Calculated properties

PBE+U gives calcite-type cobalt carbonate (+3% uniaxial strain parallel to [0001]) a theoretical E_g (direct) of 3.285 eV. PBEsol gives O7 Sc2 Si1 Ti1 (Cm, #8) (+0.5% uniaxial strain parallel to [100]) a theoretical electronic band gap of 4.1 eV. PBEsol gives Ca6 N2 P1 Sb1 (P4/mmm, #123) a ΔE_f of -1.1 eV per atom. PBE predicts that YNbO4 (Cmmm) has a ΔE_f of -3.0 eV per atom. PET-OMat-S (machine-learned potential) gives Ta2TiVC4 (tantalum titanium vanadium carbide) (Pmmm, #47) (biaxially strained by -0.8% in the (010) plane) a strain energy per atom of 2.880 meV/atom and a mean biaxial stress (tension positive) of -5.595 GPa. PBEsol gives La2AgInSb4 (lanthanum silver indium antimonide) (P-4m2, #115) (under 6 GPa) a volume of 25 Å3/atom. SevenNet-0 (machine-learned potential) gives wurtzite cadmium sulfide (P63mc, #186) (biaxially strained by +0.75% in the (0001) plane) a strain energy per atom of 0.731 meV/atom and a mean biaxial stress (tension positive) of 0.586 GPa. Stillinger-Weber (force field) gives mercury telluride (P6422, #181) a volume of 31 Å3/atom. Experiment gives HgTe (F-43m) a volume of 33.50 Å³/atom (diffraction).